We ran DFT-r2SCAN on Br<sub>2</sub>Cs<sub>4</sub>O [I4/mmm] and found that its bulk modulus is 13 GPa. When V5P3N [P63/mcm] is calculated with DFT-r2SCAN, the bulk modulus is 198 GPa. When Al<sub>2</sub>Se<sub>2</sub>Te [I4<sub>1</sub>md] is calculated with r2SCAN+rVV10, the bulk modulus is 28 GPa. When CoMn<sub>3</sub>Sc<sub>2</sub> [Cmcm] is calculated with DFT-r2SCAN, the bulk modulus is 85 GPa. When AuCu3-type LuPd<sub>3</sub> is calculated with DFT-r2SCAN, the bulk modulus is 149 GPa. When Hf5Ir3 [P6122] is calculated with DFT-r2SCAN, the bulk modulus is 174 GPa. When Ca5Ga2N4 [Cmce] is calculated with DFT-r2SCAN, the bulk modulus is 75 GPa. When Sr2LaN2 [R-3m] is calculated with r2SCAN+rVV10, the bulk modulus is 44 GPa. When Ho<sub>5</sub>Os<sub>2</sub>Te<sub>2</sub> [Cmce] is calculated with DFT-r2SCAN, the bulk modulus is 72 GPa. When NaO<sub>2</sub>Sb [C2/c] is calculated with DFT-r2SCAN, the bulk modulus is 37 GPa. When BaPt [P6<sub>3</sub>/mmc] is calculated with r2SCAN+rVV10, the bulk modulus is 58 GPa. We ran DFT-r2SCAN on Nb<sub>2</sub>O<sub>8</sub>TiZn [C2/c] and found that its bulk modulus is 180 GPa. We ran DFT-r2SCAN on Cu<sub>2</sub>Ga<sub>3</sub>Hf<sub>2</sub> [I4/mmm] and found that its bulk modulus is 116 GPa. We ran DFT-r2SCAN on HgPd<sub>5</sub>Sb [P4/mmm] and found that its bulk modulus is 145 GPa. We ran DFT-r2SCAN on C<sub>3</sub>Hf<sub>2</sub>Mo<sub>2</sub> [R-3m] and found that its bulk modulus is 264 GPa. When Mn<sub>4</sub>O<sub>9</sub>Ta<sub>2</sub> [P-3c1] is calculated with DFT-r2SCAN, the bulk modulus is 160 GPa. Experiment gives it a bulk modulus of 153.3 GPa (powder, high-pressure synchrotron XRD). We ran DFT-r2SCAN on AgBi<sub>3</sub>Ge<sub>6</sub>O<sub>18</sub> [P1] and found that its bulk modulus is 43 GPa. We ran DFT-PBEsol on N<sub>6</sub>Ta<sub>3</sub>Zr [P2<sub>1</sub>/m] and found that its bulk modulus is 298 GPa. When Pd16SnSi15 [Cm] is calculated with DFT-r2SCAN, the bulk modulus is 157 GPa. We ran DFT-r2SCAN on Al<sub>5</sub>Ge [Cmmm] and found that its bulk modulus is 85 GPa. When Mg<sub>2</sub>O<sub>5</sub>Te [Cmcm] is calculated with DFT-r2SCAN, the bulk modulus is 132 GPa. We ran r2SCAN+U+rVV10 on calcite-type MnCO₃ and found that its bulk modulus is 115 GPa. As measured, it has a bulk modulus of 107 GPa. We ran r2SCAN+U+rVV10 on clinopyroxene CaGe<sub>2</sub>MnO<sub>6</sub> and found that its bulk modulus is 105 GPa. We ran r2SCAN+U on Mn<sub>4</sub>Ni<sub>2</sub>O<sub>12</sub>Zn<sub>3</sub> [C2/c] and found that its bulk modulus is 183 GPa.